Relaxed structures from a DFT study of Se on O's site in Ga2O3 (R-3c)

They can include metastable forms and reference structures, such as a clean host or a free molecule. Learned potentials proposed many of the starting structures, and made any amorphous part.

A periodic cell (Ga32O47Se), relaxed in r2SCAN with forces of up to 0.36 eV/Å left:
80
Lattice="-4.9855 -8.6352 0 -9.971 0 0 -4.9855 -2.8784 -8.9624" pbc="T T T"
Ga -14.928 -8.616 -8.687
Ga -9.982 -8.603 -8.685
Ga -12.468 -4.296 -8.654
Ga -7.504 -4.31 -8.706
O -13.971 -10.058 -7.853
O -8.996 -10.021 -7.937
O -16.677 -8.651 -7.894
O -11.714 -8.748 -7.858
O -9.222 -7.034 -7.855
O -6.505 -5.721 -7.867
O -14.237 -4.464 -7.907
O -9.216 -4.44 -7.852
O -11.639 -2.703 -7.926
O -6.772 -2.734 -7.878
O -14.2 -7.059 -7.838
O -11.498 -5.734 -7.815
Ga -5.068 -2.836 -7.158
Ga -12.468 -7.2 -7.013
Ga -7.485 -7.089 -7.019
Ga -9.945 -2.883 -7.021
Ga -17.256 -9.803 -6.551
Ga -12.487 -10.059 -6.426
Ga -9.959 -5.785 -6.44
Ga -14.951 -5.734 -6.423
O -15.61 -10.164 -5.64
O -10.787 -10.179 -5.611
O -13.224 -8.519 -5.594
O -8.235 -8.419 -5.628
O -15.931 -7.187 -5.606
O -10.947 -7.21 -5.597
O -13.22 -5.98 -5.578
O -8.235 -5.879 -5.611
O -10.624 -4.237 -5.563
O -5.803 -4.222 -5.597
Se -13.311 -2.879 -5.6
O -8.451 -2.878 -5.601
Ga -9.966 -8.663 -4.788
Ga -14.947 -8.613 -4.763
Ga -7.501 -4.332 -4.783
Ga -12.27 -4.593 -4.659
Ga -12.473 -7.304 -4.183
Ga -7.482 -7.193 -4.191
Ga -9.944 -2.876 -4.178
Ga -5.066 -2.924 -4.043
O -6.513 -8.659 -3.389
O -9.213 -7.333 -3.37
O -8.984 -4.336 -3.354
O -9.217 -1.315 -3.35
O -11.49 -8.672 -3.341
O -14.207 -7.357 -3.348
O -11.696 -5.738 -3.311
O -6.731 -5.64 -3.347
O -4.011 -4.375 -3.269
O -11.637 -3.051 -3.278
O -6.771 -3.021 -3.327
O -4.268 -1.292 -3.298
Ga -9.944 -5.78 -2.524
Ga -4.999 -5.791 -2.522
Ga -2.497 -1.461 -2.549
Ga -7.502 -1.447 -2.5
Ga -14.979 -8.65 -1.954
Ga -9.976 -8.643 -1.938
Ga -12.477 -4.311 -1.894
Ga -7.486 -4.326 -1.939
O -13.237 -8.778 -1.13
O -8.239 -8.757 -1.125
O -10.723 -7.065 -1.128
O -5.761 -7.076 -1.144
O -13.444 -5.758 -1.121
O -8.462 -5.759 -1.123
O -10.72 -4.456 -1.12
O -5.759 -4.442 -1.101
O -8.239 -2.762 -1.12
O -3.27 -2.742 -1.114
O -10.971 -1.434 -1.129
O -5.984 -1.445 -1.112
Ga -12.476 -7.205 -0.354
Ga -7.486 -7.19 -0.307
Ga -9.976 -2.874 -0.309
Ga -5.009 -2.865 -0.287

A periodic cell (Ga32O47Se, charge +2), relaxed in r2SCAN with forces of up to 0.43 eV/Å left:
80
Lattice="-4.9855 -8.6352 0 -9.971 0 0 -4.9855 -2.8784 -8.9624" pbc="T T T"
Ga -12.524 -4.442 -8.756
Ga -10.061 -8.586 -8.716
Ga -7.532 -4.321 -8.73
Ga -14.968 -8.647 -8.642
O -9.117 -10.037 -8.053
O -9.253 -7.037 -7.868
O -6.516 -5.711 -7.866
O -14.264 -4.494 -7.921
O -9.238 -4.447 -7.856
O -6.826 -2.745 -7.898
O -14.02 -10.1 -7.83
O -11.758 -8.772 -7.849
O -16.741 -8.72 -7.83
O -14.223 -7.081 -7.821
O -11.51 -5.78 -7.837
O -11.825 -2.982 -7.618
Ga -5.11 -2.835 -7.239
Ga -7.533 -7.038 -7.065
Ga -12.479 -7.21 -7.001
Ga -9.872 -2.93 -6.93
Ga -12.457 -10.061 -6.429
Ga -14.939 -5.77 -6.427
Ga -9.973 -5.787 -6.43
Ga -17.045 -9.477 -6.163
Se -12.961 -2.92 -6.157
O -10.675 -10.251 -5.641
O -15.475 -10.155 -5.562
O -13.16 -8.519 -5.565
O -8.3 -8.311 -5.575
O -15.929 -7.234 -5.613
O -10.936 -7.213 -5.583
O -13.203 -5.941 -5.574
O -8.216 -5.848 -5.623
O -5.689 -4.163 -5.619
O -8.398 -2.874 -5.575
O -10.589 -4.244 -5.509
Ga -9.988 -8.671 -4.766
Ga -7.458 -4.328 -4.797
Ga -14.847 -8.565 -4.678
Ga -12.293 -4.529 -4.619
Ga -12.42 -7.265 -4.172
Ga -7.496 -7.154 -4.148
Ga -9.901 -2.882 -4.105
Ga -5.11 -2.925 -4.119
O -4.172 -1.397 -3.509
O -6.512 -8.652 -3.422
O -6.704 -5.603 -3.387
O -3.98 -4.302 -3.422
O -11.443 -8.683 -3.342
O -14.158 -7.33 -3.324
O -9.232 -7.34 -3.306
O -11.694 -5.715 -3.28
O -8.972 -4.349 -3.327
O -11.659 -3.042 -3.335
O -6.776 -3.012 -3.342
O -9.204 -1.293 -3.306
Ga -4.976 -5.747 -2.558
Ga -2.495 -1.446 -2.566
Ga -9.956 -5.768 -2.489
Ga -7.488 -1.439 -2.519
Ga -14.978 -8.637 -1.905
Ga -10.016 -8.601 -1.903
Ga -12.47 -4.285 -1.897
Ga -7.505 -4.344 -1.947
O -8.275 -8.784 -1.168
O -5.819 -7.06 -1.2
O -13.488 -5.697 -1.166
O -13.218 -8.784 -1.097
O -8.5 -5.773 -1.107
O -10.75 -4.477 -1.092
O -5.768 -4.434 -1.146
O -8.272 -2.784 -1.139
O -3.287 -2.737 -1.141
O -10.99 -1.443 -1.141
O -5.984 -1.443 -1.115
O -10.812 -7.108 -1.001
Ga -7.522 -7.212 -0.325
Ga -12.601 -7.143 -0.307
Ga -10.016 -2.898 -0.309
Ga -5.012 -2.875 -0.294

A periodic cell (Ga32O47Se, charge +4), relaxed in r2SCAN with forces of up to 0.20 eV/Å left:
80
Lattice="-4.9855 -8.6352 0 -9.971 0 0 -4.9855 -2.8784 -8.9624" pbc="T T T"
Ga -14.943 -8.619 -8.692
Ga -9.99 -8.626 -8.654
Ga -7.472 -4.3 -8.692
Ga -12.465 -4.322 -8.627
O -9.204 -4.433 -7.952
O -16.702 -8.715 -7.936
O -9.135 -7.07 -7.939
O -14.236 -7.044 -7.875
O -6.786 -2.716 -7.861
O -8.981 -10.083 -7.803
O -13.99 -10.039 -7.84
O -11.704 -8.752 -7.818
O -11.48 -5.756 -7.812
O -6.463 -5.694 -7.849
O -11.737 -2.744 -7.777
O -14.152 -4.383 -7.718
Ga -12.519 -7.226 -7.071
Ga -9.94 -2.873 -7.085
Ga -5.103 -2.846 -7.126
Ga -7.395 -7.154 -7.05
Ga -9.756 -5.792 -6.656
Ga -17.37 -9.9 -6.596
Ga -12.474 -10.05 -6.429
Ga -14.965 -5.719 -6.422
O -8.146 -5.893 -5.66
O -10.418 -4.228 -5.674
O -15.767 -10.252 -5.611
O -10.67 -10.149 -5.624
O -13.248 -8.562 -5.561
O -8.231 -8.498 -5.642
O -15.926 -7.2 -5.629
O -10.912 -7.053 -5.61
O -13.288 -6.098 -5.599
O -5.654 -4.068 -5.574
O -8.404 -2.863 -5.619
Ga -11.729 -5.3 -5.094
Ga -15.033 -8.665 -4.789
Ga -9.947 -8.534 -4.786
Ga -7.479 -4.337 -4.803
Se -12.932 -3.348 -4.66
Ga -7.477 -7.17 -4.209
Ga -9.837 -2.856 -4.238
Ga -12.639 -7.423 -4.062
Ga -5.334 -2.64 -4.093
O -11.501 -8.689 -3.357
O -6.544 -8.61 -3.367
O -9.221 -7.307 -3.387
O -6.731 -5.579 -3.397
O -9.033 -4.332 -3.368
O -4.056 -4.046 -3.411
O -11.746 -2.888 -3.418
O -9.274 -1.285 -3.351
O -4.271 -1.258 -3.355
O -14.318 -7.319 -3.319
O -11.767 -5.73 -3.285
O -6.916 -2.973 -3.318
Ga -9.958 -5.775 -2.515
Ga -5.089 -5.788 -2.478
Ga -2.553 -1.308 -2.457
Ga -7.583 -1.409 -2.438
Ga -15.021 -8.618 -1.93
Ga -10.015 -8.614 -1.938
Ga -7.542 -4.29 -1.93
Ga -12.468 -4.354 -1.834
O -13.508 -5.766 -1.167
O -10.735 -4.427 -1.166
O -5.758 -4.425 -1.176
O -3.241 -2.74 -1.179
O -13.276 -8.752 -1.103
O -8.278 -8.733 -1.118
O -10.747 -7.062 -1.116
O -5.775 -7.053 -1.075
O -8.477 -5.746 -1.125
O -8.271 -2.725 -1.066
O -10.979 -1.424 -1.112
O -6.012 -1.417 -1.116
Ga -12.486 -7.205 -0.361
Ga -4.996 -2.854 -0.398
Ga -7.516 -7.175 -0.295
Ga -9.994 -2.873 -0.293

A periodic cell (Ga32O47Se, charge +1, atomic moments summing to 0.8 μB), relaxed in r2SCAN with forces of up to 0.25 eV/Å left:
80
Lattice="-4.9855 -8.6352 0 -9.971 0 0 -4.9855 -2.8784 -8.9624" pbc="T T T"
Ga -14.931 -8.615 -8.672
Ga -10.001 -8.598 -8.695
Ga -12.474 -4.324 -8.678
Ga -7.513 -4.315 -8.713
O -9.013 -10.013 -7.934
O -16.696 -8.64 -7.91
O -9.228 -7.036 -7.861
O -6.497 -5.7 -7.855
O -14.232 -4.439 -7.881
O -9.222 -4.444 -7.853
O -11.683 -2.748 -7.854
O -6.798 -2.735 -7.884
O -13.989 -10.066 -7.849
O -11.721 -8.759 -7.847
O -14.202 -7.05 -7.829
O -11.499 -5.741 -7.82
Ga -5.094 -2.812 -7.187
Ga -12.468 -7.2 -7.007
Ga -7.496 -7.062 -7.032
Ga -9.939 -2.895 -7.005
Ga -17.207 -9.709 -6.489
Ga -12.492 -10.062 -6.427
Ga -9.967 -5.784 -6.439
Ga -14.943 -5.736 -6.412
Se -13.231 -2.913 -5.745
O -10.751 -10.218 -5.617
O -15.589 -10.149 -5.627
O -13.208 -8.519 -5.586
O -8.245 -8.4 -5.62
O -15.934 -7.188 -5.609
O -10.946 -7.211 -5.589
O -13.213 -5.962 -5.565
O -8.238 -5.874 -5.608
O -5.781 -4.193 -5.59
O -8.447 -2.879 -5.597
O -10.631 -4.24 -5.547
Ga -9.964 -8.665 -4.794
Ga -7.511 -4.336 -4.779
Ga -14.929 -8.597 -4.744
Ga -12.265 -4.598 -4.6
Ga -12.46 -7.308 -4.172
Ga -7.483 -7.19 -4.178
Ga -9.933 -2.874 -4.166
Ga -5.116 -2.944 -4.097
O -11.464 -8.696 -3.351
O -6.509 -8.658 -3.391
O -9.218 -7.354 -3.351
O -6.725 -5.632 -3.357
O -4.218 -1.372 -3.419
O -14.196 -7.345 -3.343
O -11.701 -5.761 -3.266
O -8.992 -4.342 -3.344
O -4 -4.341 -3.335
O -11.646 -3.061 -3.3
O -6.791 -3.021 -3.331
O -9.214 -1.308 -3.342
Ga -2.488 -1.465 -2.557
Ga -9.944 -5.785 -2.508
Ga -4.992 -5.774 -2.531
Ga -7.503 -1.447 -2.501
Ga -14.977 -8.642 -1.946
Ga -9.985 -8.638 -1.942
Ga -12.464 -4.31 -1.87
Ga -7.495 -4.327 -1.937
O -8.249 -8.775 -1.156
O -13.231 -8.772 -1.118
O -10.735 -7.086 -1.087
O -5.772 -7.075 -1.141
O -8.468 -5.763 -1.118
O -13.464 -5.744 -1.135
O -10.715 -4.451 -1.112
O -5.759 -4.437 -1.124
O -8.242 -2.759 -1.109
O -3.27 -2.743 -1.122
O -10.968 -1.436 -1.128
O -5.971 -1.446 -1.126
Ga -12.499 -7.186 -0.332
Ga -7.501 -7.201 -0.316
Ga -9.98 -2.873 -0.302
Ga -5.009 -2.871 -0.292

A periodic cell (Ga32O47Se, charge +3, atomic moments summing to 0.8 μB), relaxed in r2SCAN with forces of up to 0.24 eV/Å left:
80
Lattice="-4.9855 -8.6352 0 -9.971 0 0 -4.9855 -2.8784 -8.9624" pbc="T T T"
Ga -14.965 -8.631 -8.669
Ga -10.054 -8.619 -8.699
Ga -12.518 -4.441 -8.749
Ga -7.554 -4.337 -8.749
O -9.127 -10.17 -8.004
O -16.749 -8.701 -7.861
O -9.295 -7.054 -7.882
O -6.51 -5.709 -7.856
O -14.238 -4.482 -7.876
O -9.254 -4.461 -7.856
O -6.872 -2.767 -7.891
O -14.023 -10.079 -7.839
O -11.743 -8.791 -7.835
O -14.219 -7.079 -7.821
O -11.519 -5.774 -7.831
O -11.791 -2.915 -7.685
Ga -5.202 -2.951 -7.19
Ga -7.597 -7.016 -7.118
Ga -12.47 -7.216 -7.004
Ga -9.849 -2.914 -6.953
Ga -12.466 -10.06 -6.422
Ga -14.943 -5.812 -6.431
Ga -10.001 -5.771 -6.426
Se -12.9 -2.671 -6.266
Ga -16.86 -9.25 -6.083
O -10.662 -10.287 -5.642
O -15.406 -10.16 -5.55
O -13.14 -8.506 -5.556
O -8.329 -8.294 -5.603
O -15.935 -7.326 -5.624
O -10.945 -7.199 -5.578
O -13.22 -5.92 -5.568
O -8.225 -5.835 -5.64
O -5.672 -4.19 -5.619
O -8.392 -2.888 -5.58
O -10.68 -4.2 -5.55
Ga -9.991 -8.676 -4.781
Ga -7.461 -4.331 -4.791
Ga -14.774 -8.579 -4.606
Ga -12.353 -4.508 -4.622
Ga -12.395 -7.243 -4.153
Ga -7.534 -7.152 -4.142
Ga -9.908 -2.882 -4.11
Ga -5.111 -2.922 -4.099
O -4.171 -1.392 -3.511
O -11.443 -8.694 -3.353
O -6.512 -8.652 -3.438
O -6.702 -5.622 -3.4
O -8.987 -4.355 -3.351
O -3.988 -4.306 -3.413
O -11.695 -3.025 -3.387
O -14.137 -7.319 -3.293
O -9.25 -7.341 -3.314
O -11.708 -5.689 -3.273
O -6.781 -3.025 -3.341
O -9.201 -1.306 -3.275
Ga -2.494 -1.443 -2.57
Ga -9.963 -5.768 -2.495
Ga -4.991 -5.756 -2.539
Ga -7.477 -1.447 -2.508
Ga -14.96 -8.647 -1.877
Ga -10.006 -8.614 -1.923
Ga -12.48 -4.316 -1.892
Ga -7.513 -4.346 -1.949
O -8.269 -8.79 -1.178
O -5.8 -7.081 -1.152
O -5.775 -4.456 -1.155
O -13.203 -8.788 -1.081
O -8.491 -5.772 -1.113
O -13.498 -5.731 -1.113
O -10.749 -4.462 -1.109
O -8.272 -2.787 -1.132
O -3.291 -2.757 -1.145
O -10.986 -1.448 -1.133
O -5.977 -1.448 -1.119
O -10.787 -7.104 -1.027
Ga -12.549 -7.162 -0.299
Ga -7.537 -7.215 -0.32
Ga -10.007 -2.899 -0.313
Ga -5.03 -2.898 -0.31

A periodic cell (Ga32O47Se, charge +6), relaxed in r2SCAN with forces of up to 0.39 eV/Å left:
80
Lattice="-4.9855 -8.6352 0 -9.971 0 0 -4.9855 -2.8784 -8.9624" pbc="T T T"
Ga -9.962 -5.832 -8.936
Ga -12.415 -4.358 -8.762
Ga -7.548 -4.307 -8.764
Ga -14.936 -8.589 -8.697
Ga -9.943 -8.717 -8.607
O -14.001 -10.063 -7.913
O -16.739 -8.632 -7.943
O -6.467 -5.639 -7.919
O -14.101 -4.52 -7.924
O -11.662 -2.752 -7.945
O -6.852 -2.702 -7.944
O -9.007 -10.232 -7.793
O -11.69 -8.751 -7.844
O -14.212 -7.048 -7.84
O -11.482 -5.722 -7.806
O -9.184 -4.477 -7.79
O -9.204 -7.16 -7.722
Ga -5.139 -3.086 -7.551
Ga -7.403 -7.01 -7.117
Ga -12.475 -7.171 -7.045
Ga -9.933 -2.883 -7.044
Ga -17.2 -9.955 -6.768
Ga -12.561 -10.03 -6.533
Ga -14.925 -5.732 -6.436
Ga -9.934 -5.68 -6.294
O -5.619 -4.008 -5.812
O -15.704 -10.199 -5.698
O -16.007 -7.208 -5.653
O -13.201 -8.484 -5.611
O -11.018 -7.054 -5.594
O -8.178 -5.928 -5.587
O -13.249 -5.841 -5.564
O -10.771 -4.141 -5.594
O -8.42 -2.859 -5.639
O -10.72 -10.017 -5.5
O -8.423 -9.172 -5.453
Se -4.256 -2.129 -5.127
Ga -14.976 -8.644 -4.842
Ga -7.307 -4.204 -4.837
Ga -10.105 -8.304 -4.685
Ga -12.37 -4.481 -4.614
Ga -12.547 -7.215 -4.179
Ga -9.952 -2.9 -4.224
Ga -7.384 -7.059 -4.121
O -6.519 -8.601 -3.428
O -14.233 -7.362 -3.381
O -9.149 -7.36 -3.378
O -6.641 -5.523 -3.387
O -8.972 -4.333 -3.424
O -11.747 -3.001 -3.438
O -6.717 -2.967 -3.372
O -4.217 -1.609 -3.449
O -9.27 -1.303 -3.427
O -11.443 -8.603 -3.31
O -11.716 -5.691 -3.294
O -3.984 -4.363 -3.311
Ga -9.942 -5.726 -2.56
Ga -7.562 -1.429 -2.636
Ga -2.356 -1.416 -2.552
Ga -4.965 -5.844 -2.52
Ga -5.064 -3.035 -2.494
Ga -14.951 -8.637 -2.009
Ga -7.555 -4.311 -1.992
Ga -12.444 -4.378 -1.871
Ga -10.015 -8.558 -1.834
O -13.194 -8.808 -1.186
O -8.25 -8.814 -1.228
O -8.462 -5.758 -1.173
O -10.706 -4.426 -1.156
O -5.731 -4.331 -1.18
O -3.373 -2.817 -1.172
O -8.219 -2.73 -1.178
O -5.811 -1.56 -1.23
O -5.733 -7.073 -1.117
O -10.718 -7.007 -1.128
O -13.493 -5.793 -1.077
O -10.953 -1.418 -1.141
Ga -12.459 -7.237 -0.469
Ga -7.501 -7.176 -0.379
Ga -9.936 -2.886 -0.351

A periodic cell (Ga32O47Se, charge +5, atomic moments summing to 0.8 μB), relaxed in r2SCAN with forces of up to 0.11 eV/Å left:
80
Lattice="-4.9855 -8.6352 0 -9.971 0 0 -4.9855 -2.8784 -8.9624" pbc="T T T"
Ga -14.925 -8.615 -8.669
Ga -9.932 -8.574 -8.641
Ga -12.426 -4.359 -8.648
Ga -7.529 -4.292 -8.65
Ga -4.97 -2.859 -8.508
O -13.981 -10.079 -7.864
O -8.957 -10.046 -7.859
O -16.689 -8.683 -7.911
O -11.679 -8.742 -7.898
O -14.17 -7.04 -7.866
O -6.496 -5.719 -7.913
O -14.167 -4.425 -7.858
O -6.73 -2.727 -7.891
O -9.205 -7.053 -7.774
O -11.473 -5.746 -7.775
O -9.206 -4.436 -7.775
O -11.73 -2.747 -7.84
Ga -12.441 -7.216 -7.014
Ga -7.448 -7.116 -7.017
Ga -9.986 -2.864 -7.009
Ga -17.36 -9.909 -6.609
Ga -12.51 -10.092 -6.524
Ga -14.912 -5.769 -6.528
Ga -9.962 -5.756 -6.29
O -15.931 -7.15 -5.653
O -5.84 -4.191 -5.697
O -15.75 -10.202 -5.649
O -10.758 -10.13 -5.631
O -8.241 -8.552 -5.606
O -13.189 -8.508 -5.644
O -10.955 -7.209 -5.552
O -8.205 -5.878 -5.563
O -13.232 -5.825 -5.597
O -10.752 -4.175 -5.561
O -8.45 -2.867 -5.602
Se -4.783 -2.876 -5.393
Ga -14.953 -8.618 -4.92
Ga -9.928 -8.577 -4.688
Ga -7.537 -4.293 -4.69
Ga -12.342 -4.49 -4.603
Ga -12.445 -7.269 -4.186
Ga -7.448 -7.164 -4.195
Ga -9.983 -2.864 -4.202
O -6.48 -8.626 -3.428
O -14.189 -7.328 -3.424
O -3.985 -4.338 -3.361
O -11.733 -2.998 -3.373
O -9.21 -1.299 -3.428
O -4.194 -1.328 -3.358
O -11.474 -8.664 -3.304
O -9.179 -7.334 -3.341
O -11.703 -5.699 -3.29
O -6.692 -5.622 -3.319
O -8.997 -4.294 -3.345
O -6.716 -3.001 -3.333
Ga -4.95 -5.814 -2.557
Ga -4.972 -2.886 -2.614
Ga -7.532 -1.447 -2.559
Ga -2.446 -1.379 -2.559
Ga -9.937 -5.763 -2.533
Ga -14.945 -8.633 -2.198
Ga -9.951 -8.589 -1.903
Ga -12.419 -4.342 -1.874
Ga -7.507 -4.323 -1.916
O -5.683 -4.315 -1.207
O -3.366 -2.774 -1.205
O -5.869 -1.524 -1.183
O -8.208 -8.793 -1.132
O -10.7 -7.058 -1.105
O -8.456 -5.752 -1.125
O -13.477 -5.746 -1.123
O -10.696 -4.445 -1.141
O -8.204 -2.713 -1.122
O -10.866 -1.349 -1.065
O -13.321 -8.738 -1.046
O -5.681 -7.174 -1.045
Ga -12.424 -7.157 -0.374
Ga -7.503 -7.179 -0.333
Ga -9.948 -2.908 -0.34
Ga -4.978 -2.869 -0.02

A periodic cell (Ga32O47Se, charge +3, atomic moments summing to 0.7 μB), relaxed in r2SCAN with forces of up to 0.20 eV/Å left:
80
Lattice="-4.9855 -8.6352 0 -9.971 0 0 -4.9855 -2.8784 -8.9624" pbc="T T T"
Ga -14.931 -8.631 -8.662
Ga -9.959 -8.544 -8.674
Ga -12.402 -4.357 -8.687
Ga -7.522 -4.329 -8.663
Ga -4.947 -2.86 -8.181
O -8.929 -9.976 -7.898
O -16.674 -8.719 -7.867
O -11.7 -8.733 -7.909
O -14.173 -7.068 -7.858
O -6.503 -5.762 -7.913
O -14.158 -4.515 -7.92
O -6.755 -2.746 -7.874
O -13.97 -10.073 -7.836
O -9.204 -7.032 -7.817
O -11.46 -5.758 -7.825
O -9.22 -4.439 -7.818
O -11.733 -2.751 -7.818
Ga -12.434 -7.202 -7.013
Ga -7.468 -7.154 -7.016
Ga -9.968 -2.87 -7.007
Ga -12.482 -10.057 -6.474
Ga -17.369 -9.962 -6.536
Ga -14.931 -5.84 -6.51
Ga -9.961 -5.743 -6.366
O -15.716 -10.209 -5.621
O -10.787 -9.94 -5.619
O -13.207 -8.483 -5.624
O -8.235 -8.538 -5.594
O -15.944 -7.213 -5.632
O -10.958 -7.159 -5.571
O -13.219 -5.85 -5.61
O -8.221 -5.895 -5.58
O -5.788 -4.433 -5.571
O -10.732 -4.168 -5.585
O -8.426 -2.872 -5.601
Se -4.76 -2.878 -5.622
Ga -14.945 -8.63 -4.85
Ga -9.948 -8.532 -4.696
Ga -12.391 -4.408 -4.679
Ga -7.502 -4.321 -4.727
Ga -12.453 -7.217 -4.183
Ga -7.45 -7.175 -4.188
Ga -9.969 -2.87 -4.196
O -6.476 -8.623 -3.384
O -14.193 -7.332 -3.384
O -8.984 -4.301 -3.364
O -11.731 -2.981 -3.381
O -9.213 -1.3 -3.389
O -11.495 -8.611 -3.281
O -9.188 -7.303 -3.346
O -11.692 -5.646 -3.335
O -6.714 -5.645 -3.288
O -3.942 -4.4 -3.294
O -6.759 -3.004 -3.321
O -4.186 -1.211 -3.279
Ga -4.943 -2.871 -3.162
Ga -4.976 -5.825 -2.512
Ga -9.949 -5.743 -2.542
Ga -7.515 -1.42 -2.53
Ga -2.433 -1.384 -2.508
Ga -14.947 -8.637 -2.094
Ga -9.956 -8.59 -1.89
Ga -12.432 -4.336 -1.894
Ga -7.495 -4.331 -1.913
O -5.702 -4.385 -1.176
O -3.317 -2.749 -1.195
O -8.217 -8.764 -1.099
O -10.707 -7.049 -1.095
O -8.47 -5.752 -1.118
O -13.449 -5.748 -1.117
O -10.704 -4.45 -1.144
O -8.216 -2.738 -1.14
O -5.934 -1.467 -1.15
O -10.905 -1.387 -1.08
O -13.304 -8.745 -1.03
O -5.694 -7.154 -1.037
Ga -12.432 -7.155 -0.343
Ga -7.499 -7.173 -0.317
Ga -9.951 -2.91 -0.344
Ga -4.978 -2.867 -0.177

A periodic cell (Ga32O47Se, charge +6), relaxed in r2SCAN with forces of up to 0.24 eV/Å left:
80
Lattice="-4.9855 -8.6352 0 -9.971 0 0 -4.9855 -2.8784 -8.9624" pbc="T T T"
Ga -9.964 -5.74 -8.932
Ga -7.52 -4.294 -8.665
Ga -14.919 -8.598 -8.65
Ga -9.947 -8.563 -8.649
Ga -12.443 -4.344 -8.616
Ga -4.985 -2.845 -8.498
O -13.977 -10.08 -7.878
O -8.953 -10.032 -7.875
O -16.699 -8.665 -7.922
O -11.673 -8.747 -7.876
O -6.49 -5.697 -7.887
O -6.752 -2.721 -7.917
O -9.202 -7.052 -7.771
O -14.167 -7.022 -7.848
O -11.474 -5.731 -7.763
O -14.171 -4.389 -7.818
O -9.188 -4.428 -7.78
O -11.72 -2.738 -7.85
Ga -12.443 -7.215 -7.006
Ga -7.443 -7.105 -7.008
Ga -9.978 -2.858 -7.01
Ga -17.346 -9.893 -6.619
Ga -12.485 -10.11 -6.521
Ga -14.911 -5.744 -6.494
Ga -9.947 -5.753 -6.268
O -15.748 -10.203 -5.649
O -10.703 -10.208 -5.604
O -13.17 -8.525 -5.633
O -8.241 -8.542 -5.615
O -15.924 -7.146 -5.643
O -13.219 -5.838 -5.589
O -10.733 -4.171 -5.563
O -5.779 -4.113 -5.626
O -8.444 -2.866 -5.6
O -10.957 -7.198 -5.542
O -8.195 -5.874 -5.549
Se -4.656 -2.869 -5.237
Ga -14.943 -8.622 -4.927
Ga -9.941 -8.578 -4.729
Ga -7.518 -4.281 -4.69
Ga -12.312 -4.508 -4.621
Ga -12.446 -7.282 -4.179
Ga -7.452 -7.175 -4.196
Ga -9.97 -2.866 -4.205
O -4.196 -1.607 -3.65
O -4.125 -4.236 -3.556
O -6.502 -8.65 -3.431
O -14.195 -7.33 -3.423
O -11.723 -3.042 -3.358
O -9.225 -1.297 -3.421
O -11.444 -8.683 -3.297
O -9.194 -7.394 -3.333
O -11.726 -5.69 -3.274
O -6.707 -5.625 -3.315
O -8.995 -4.303 -3.344
O -6.725 -2.992 -3.322
Ga -4.964 -5.808 -2.596
Ga -7.553 -1.442 -2.555
Ga -2.459 -1.422 -2.599
Ga -9.931 -5.766 -2.539
Ga -5.032 -2.9 -2.482
Ga -14.968 -8.634 -2.194
Ga -10.011 -8.525 -1.852
Ga -7.532 -4.322 -1.91
Ga -12.353 -4.332 -1.843
O -8.242 -8.835 -1.21
O -13.497 -5.704 -1.186
O -5.699 -4.312 -1.193
O -3.384 -2.798 -1.25
O -5.816 -1.526 -1.213
O -13.32 -8.733 -1.052
O -10.735 -7.01 -1.098
O -8.461 -5.767 -1.129
O -10.658 -4.429 -1.122
O -8.19 -2.695 -1.1
O -10.88 -1.355 -1.056
O -5.687 -7.173 -1.046
Ga -12.462 -7.133 -0.377
Ga -7.514 -7.195 -0.347
Ga -9.933 -2.89 -0.312

A periodic cell (Ga32O47Se, charge +4), relaxed in r2SCAN with forces of up to 0.27 eV/Å left:
80
Lattice="-4.9855 -8.6352 0 -9.971 0 0 -4.9855 -2.8784 -8.9624" pbc="T T T"
Ga -14.931 -8.62 -8.66
Ga -12.423 -4.371 -8.658
Ga -7.542 -4.3 -8.653
Ga -9.935 -8.561 -8.648
Ga -4.979 -2.859 -8.418
O -8.95 -10.034 -7.886
O -16.685 -8.715 -7.885
O -11.685 -8.732 -7.912
O -14.181 -7.044 -7.855
O -6.513 -5.735 -7.924
O -14.176 -4.451 -7.886
O -6.743 -2.732 -7.885
O -13.97 -10.068 -7.846
O -9.2 -7.043 -7.789
O -11.471 -5.757 -7.792
O -9.221 -4.432 -7.787
O -11.733 -2.762 -7.839
Ga -12.448 -7.214 -7.016
Ga -7.444 -7.141 -7.015
Ga -9.984 -2.854 -7.01
Ga -17.406 -9.961 -6.58
Ga -12.472 -10.094 -6.496
Ga -14.926 -5.754 -6.518
Ga -9.956 -5.751 -6.308
O -10.702 -10.073 -5.71
O -5.83 -4.202 -5.726
O -15.755 -10.209 -5.647
O -13.192 -8.507 -5.644
O -8.237 -8.543 -5.605
O -15.929 -7.156 -5.649
O -10.958 -7.196 -5.567
O -8.2 -5.876 -5.573
O -13.235 -5.829 -5.602
O -10.745 -4.177 -5.569
O -8.443 -2.866 -5.602
Se -4.744 -2.872 -5.3
Ga -14.958 -8.626 -4.919
Ga -9.941 -8.576 -4.703
Ga -7.502 -4.29 -4.708
Ga -12.348 -4.481 -4.617
Ga -12.443 -7.264 -4.191
Ga -7.454 -7.159 -4.197
Ga -9.98 -2.873 -4.205
O -6.48 -8.617 -3.424
O -14.185 -7.335 -3.416
O -9.186 -7.312 -3.355
O -8.996 -4.304 -3.361
O -11.737 -2.988 -3.388
O -9.22 -1.302 -3.424
O -11.483 -8.661 -3.316
O -11.689 -5.699 -3.307
O -6.686 -5.626 -3.323
O -3.931 -4.393 -3.293
O -6.776 -3.007 -3.299
O -4.179 -1.23 -3.283
Ga -4.971 -2.877 -2.777
Ga -9.937 -5.756 -2.535
Ga -4.953 -5.83 -2.534
Ga -7.543 -1.43 -2.538
Ga -2.431 -1.371 -2.533
Ga -14.948 -8.635 -2.174
Ga -9.943 -8.593 -1.906
Ga -12.434 -4.344 -1.873
Ga -7.503 -4.314 -1.92
O -5.68 -4.331 -1.216
O -3.355 -2.761 -1.208
O -5.888 -1.516 -1.189
O -13.306 -8.751 -1.058
O -8.205 -8.773 -1.104
O -10.7 -7.062 -1.103
O -13.466 -5.758 -1.103
O -8.459 -5.745 -1.124
O -10.707 -4.451 -1.139
O -8.221 -2.722 -1.112
O -10.884 -1.359 -1.074
O -5.683 -7.172 -1.04
Ga -12.425 -7.171 -0.362
Ga -7.502 -7.171 -0.323
Ga -9.961 -2.907 -0.335
Ga -4.981 -2.867 -0.075
